r²SCAN predicts that rhombohedral CsLaS₂ (#166) has a mean atomic volume of 32.9 Å³ per atom. r2SCAN+rVV10 gives cristobalite-type BAsO₄ a mean atomic volume of 11.2 Å³ per atom. In experiments on it, the volume is 11.26 Å³/atom (diffraction). HSE gives cubic Ca₃PbF₈ (#221) a mean atomic volume of 14.6 Å³ per atom. r²SCAN gives SbPSO7 (P1) a mean atomic volume of 16.2 Å³ per atom. r²SCAN gives LiCrS2 (R3m) a mean atomic volume of 16.3 Å³ per atom. Experimentally, LiCrS2 (P-3m1) has a volume of 15.57 Å³/atom (diffraction). r²SCAN predicts that trigonal LiYMgSb₂ (#156) has a mean atomic volume of 26.5 Å³ per atom. r²SCAN predicts that β-KBH₄ has a mean atomic volume of 12.0 Å³ per atom. In the lab, it shows a volume of 12.01 Å³/atom (diffraction). r²SCAN gives defect chalcopyrite ZnGa₂S₄ (#82) a mean atomic volume of 20.9 Å³ per atom. r2SCAN+rVV10 gives tetragonal Na₂HgF₂ (#139) a mean atomic volume of 16.3 Å³ per atom. r²SCAN gives triclinic CsSb(CO₃)F₂ (#2) a mean atomic volume of 19.1 Å³ per atom. r²SCAN predicts that BaHgPF (P4/nmm) has a mean atomic volume of 22.5 Å³ per atom. HSE predicts that rhombohedral KYTe₂ (#166) has a mean atomic volume of 35.7 Å³ per atom.